PET-OMat-S (machine-learned potential) run on B19 IrW finished: volume = 15.2 Å³/atom [lab value: volume = 14.78 Å³/atom (diffraction)]
r²SCAN+rVV10 run on O3-ScNaO2 finished: volume = 11.6 Å³/atom [lab value: volume = 11.77 Å³/atom (diffraction)]
CHGNet 0.3.0 (machine-learned potential) run on Ti2TaHfO8 [C2/m, no. 12], +4.5% biaxial strain parallel to (001) finished: volume = 11.9 Å³/atom
PET-OMat-S (machine-learned potential) run on MnNi10 [C2/m] finished: volume = 10.9 Å³/atom
DFT-r2SCAN run on Ti2RhNi8 [C2/m] finished: volume = 11.5 Å³/atom
DFT-r2SCAN run on NbFeBa2O6 [P4/mmm, no. 123], relaxed from the Cm phase finished: volume = 13.4 Å³/atom
WC run on Ga2Tl [I4/mmm, no. 139] finished: volume = 21.7 Å³/atom
SevenNet-0 (machine-learned potential) run on Ba4Au4AsPBi2 [P-6m2, no. 187] finished: volume = 31.0 Å³/atom
HSE06+D3 run on TlLiO [C2/m, no. 12] finished: volume = 16.2 Å³/atom
r²SCAN+D3(BJ) run on C3ClBrTe3 [P21/c], at 4 GPa finished: volume = 22.1 Å³/atom
DFT-r2SCAN run on alpha-Zn3P2 finished: volume = 18.2 Å³/atom [lab value: volume = 18.59 Å³/atom (diffraction)]
WC run on NaNbO3 [Pm-3m], at 4 GPa finished: volume = 12.1 Å³/atom [lab value: NaNbO3 (Pm-3m) at ambient pressure: volume = 12.24 Å³/atom (diffraction)]
DFT-r2SCAN run on ZrHf5C2P2 [Amm2, no. 38], -1.5% biaxial strain parallel to (100) finished: volume = 15.7 Å³/atom
DFT-r2SCAN run on NbCuSe3 [R-3, no. 148] finished: volume = 20.8 Å³/atom
DFT-r2SCAN run on CaLaY2Te4 [Cmmm] finished: volume = 31.1 Å³/atom
DFT-HSE06 run on Be2KF5 [C2, no. 5], uniaxial [001] strain of -1% finished: volume = 13.7 Å³/atom
DFT-r2SCAN run on Pb4Fe3O8Cl [P4/mmm] finished: volume = 14.8 Å³/atom [lab value: Pb4Fe3O8Cl (P4mm): volume = 14.70 Å³/atom (diffraction)]
DFT-PBEsol run on Pt4SiGe3 [Pm, no. 6], +2% biaxial strain parallel to (100) finished: volume = 16.2 Å³/atom
EAM (force field) run on AlCuPt2 [P2/m, no. 10] (remark: doubtful: it relaxed to a cell whose proportions differ from the given one's by over 8%) finished: volume = 14.0 Å³/atom
DFT-r2SCAN run on SnGe5Se5Te [P2/m], at 2 GPa finished: volume = 23.0 Å³/atom
DFT-r2SCAN run on NiPtZr2Si2 [R3m, no. 160] finished: volume = 17.6 Å³/atom
r²SCAN+D4 run on C12H14N4O6Zn [P-1, no. 2] finished: volume = 9.4 Å³/atom [lab value: volume = 10.34 Å³/atom (273 K, diffraction)]
DFT (LDA) run on Fe4InGaN2 [P-6m2] (remark: doubtful) finished: volume = 10.6 Å³/atom
DFT-HSE06 run on TaK2Br6 [Fm-3m, no. 225], uniaxial [110] strain of +2.4% (remark: doubtful: the cells may be in different spin or electronic states, so their differences needn't come from the stated change) finished: volume = 33.3 Å³/atom
DFT-PBEsol run on Sn4Au3CuLa2 [P-4m2, no. 115], -1.6% biaxial strain parallel to (110) finished: volume = 22.9 Å³/atom
DFT-PBEsol run on BiLa6SbSe6 [Cm, no. 8] finished: volume = 35.1 Å³/atom
rev-vdW-DF2 run on MoV2WSe8 [Cm, no. 8], -2.4% biaxial strain parallel to (100) finished: volume = 19.4 Å³/atom
DFT-r2SCAN run on Au4Ti [I4/m, no. 87] finished: volume = 17.0 Å³/atom
rVV10 run on HfWSe4 [P2/m], +1.5% biaxial strain in the (001) plane finished: volume = 23.6 Å³/atom
DFT-r2SCAN run on CaRuO4 [I41/amd] finished: volume = 14.8 Å³/atom
SevenNet-l3i5 (machine-learned potential) run on MoRu6 [C2/m], -0.8% biaxial strain in the (001) plane finished: volume = 14.1 Å³/atom
DFT-r2SCAN run on hexagonal Gd2O3 [P-3m1, no. 164], +1.5% biaxial strain parallel to (10-10) finished: volume = 14.4 Å³/atom [lab value: unstrained Gd2O3 (Ia-3): volume = 15.70 Å³/atom (diffraction)]